Simulation summary

trigonal Pt3TeSe5 (P3m1), under biaxial strain of +1.5% in the (0001) plane by PBE+D3(BJ) -> volume per atom 20.6 Å³ per atom
tetragonal NaSb (P4/mmm) by PET-OMat-S (machine-learned potential) -> volume per atom 26.3 Å³ per atom; vs observed: NaSb (P21/c): volume = 29.80 Å³/atom (diffraction)